| Formula | Symmetry | Case | Theory | Remark | Result | experimental value |
|---|---|---|---|---|---|---|
| WReB | No. 189 | treated as non-magnetic | PBE | - | theoretical density 17.33 g/cm^3; E_coh 7.66 eV/atom; DOS(E_F) 0.39 per eV per atom | - |
| Sr2MgO2I2 | No. 139 | - | HSEsol | - | magnetic moment per atom 0.00 μB per atom | - |
| enargite-type Cu3PS4 | - | - | r²SCANh | - | cell volume per atom 17.2 A^3/atom | volume 17.52 Å³/atom (diffraction) |
| VAlB | No. 63 | - | r²SCAN | the magnetic order is undecided | maximum local magnetic moment 0.20 μB; saturation magnetization 0.08 T; abs(P(E_F)) 30 %; min(E_non-FM) − E_FM 0.0 meV per magnetic atom | - |
| NaCu4As2 | R-3m | - | r²SCAN | - | theoretical density 6.26 g/cm^3; signed distance to the hull of all other phases (positive above) 2 meV atom⁻¹; E_coh 3.39 eV/atom; DOS(E_F) 0.28 per eV per atom | - |
| KLuHgTe3 | R3m | - | r²SCAN | - | cell volume per atom 35.1 A^3/atom | - |
| rocksalt LuTe | - | treated as non-magnetic | r²SCAN | - | cell volume per atom 27.3 A^3/atom | LuTe (Fm-3m): volume 26.48 Å³/atom (diffraction) |
| Cr2F5 | No. 15 | - | r²SCAN+U+rVV10 | - | calculated E_g (direct) 1.20 eV | - |
| Rb2HgNiCl6 | C2/m | - | r²SCAN+rVV10 | - | cell volume per atom 25.2 A^3/atom | - |
| Zr4PtSi | No. 125 | - | r²SCAN | - | magnetic moment per atom 0.00 μB per atom | - |
| β-Fe2O(PO4) | - | - | r²SCAN | - | maximal altermagnetic spin-splitting energy 0.54 eV; average altermagnetic spin splitting 0.198 eV; energy of the lowest non-altermagnetic order relative to the lowest altermagnetic order 40.0 meV per magnetic atom | - |
| K3AgNiO3 | I4mm | - | r²SCAN | - | maximum local magnetic moment 1.25 μB; saturation magnetization 0.00 T; min(E_non-FM) − E_FM -7 meV per magnetic atom | - |
| BeBrF | Cmc21 | - | r²SCAN+rVV10 | - | formation energy -2.32 eV/atom | - |
| Be2PdS3 | P42/mmc | - | HSE06, on the structure from HSEsol | - | high-frequency dielectric constant (HSE06) 6.79 | - |
| (H3O)2Ca(SO4)2 | No. 2 | - | an optimally tuned hybrid | - | calculated energy gap 10.20 eV | - |
| Sr2CoReO6 | I4/m | - | r²SCAN | - | cell volume per atom 12.2 A^3/atom | volume 12.30 Å³/atom (diffraction) |